Task: estimate the MACE-MPA-0 (machine-learned potential) result for In2Bi (#194) (remark: without LO-TO splitting).
Answer: top zone-centre optical mode 88 cm⁻¹

Q: What does r2SCAN give for L12 TaRh3 (Pm-3m)?
A: The E_form is -0.65 eV atom⁻¹.

Task: estimate the PET-OMat-S (machine-learned potential) result for GeTa2C2Sn (#119).
Answer: frequency of the lowest Γ-point optical mode (negative values denote imaginary frequencies) -25.17 cm⁻¹

Task: estimate the optB86b-vdW result for WRu2Ga (P4/mmm).
Answer: electronic density of states near the Fermi level (within about 0.2 eV) 0.618 states/eV per atom and Fermi-surface average of vF 4.777 10⁵ m/s

Q: What does PET-OMat-S (machine-learned potential) give for KTlI2 (#160) (+4.5% [11-20] uniaxial strain, lateral dimensions fixed)?
A: The frequency of the lowest Γ-point optical mode (negative values denote imaginary frequencies) is 26.91 cm⁻¹.

Q: What does r2SCAN give for Li2YO6I (#148) (under 8 GPa)?
A: The total (electronic + ionic) dielectric constant is 11.8.

Task: estimate the HSE06 result for InCdBiBr5Cl (#1).
Answer: theoretical band gap Eg 3.47 eV

Q: What does PBEsol give for CdSiN2 (#122) (-1.2% equibiaxial strain in (001))?
A: The theoretical band gap Eg is 1.82 eV.

Q: What does r2SCAN+D4 give for Mg2Se3O (#4) (with the lattice vectors of Mg2S3O)?
A: The orientationally averaged electronic relative permittivity εr,∞ is 7.753 and the direction-averaged n(0) is 2.784.

Task: estimate the HSE12s result for ZrNbAl (I4/mmm).
Answer: atomic volume 19.3 Å^3/atom

Q: What does PBEsol+DMFT give for TaNbWSi6 (#3)?
A: The maximum PM-phase persistent d-shell moment is 0.073 μB, the largest instantaneous d-electron local moment is 1.706 μB and the mass enhancement m*/m is 1.023.

Task: estimate the HSE06 result for AlSiCN (#156).
Answer: theoretical band gap Eg 4.46 eV

Task: estimate the WC result for Sc3CoAl3Ge2 (#189).
Answer: theoretical band gap Eg 0.00 eV

Task: estimate the M08-SO result for cinnabar (HgS) (#154).
Answer: theoretical band gap Eg 4.26 eV
In the lab, it shows a band gap of 2.1 eV (red HgS).

Task: estimate the PBEsol result for Sc2O3 (#60) (with the lattice vectors of In2O3).
Answer: frequency of the lowest Γ-point optical mode (negative values denote imaginary frequencies) 91.48 cm⁻¹, orientationally averaged electronic relative permittivity εr,∞ 5.034 and direction-averaged n(0) 2.244
In the lab, unstrained Sc2O3 (Ia-3) shows an electronic permittivity of 3.96 (square of refractive index). In the lab, unstrained Sc2O3 (cubic, Ia-3) shows a refractive index of 1.9943 (at 589 nm).

Q: What does PET-OMAD-S (machine-learned potential) give for rock-salt YN (Fm-3m) (-3% uniaxial strain along [001])?
A: The atomic volume is 14.0 Å^3/atom.
Measurements on unstrained YN (Fm-3m) find a volume of 14.65 Å³/atom (diffraction).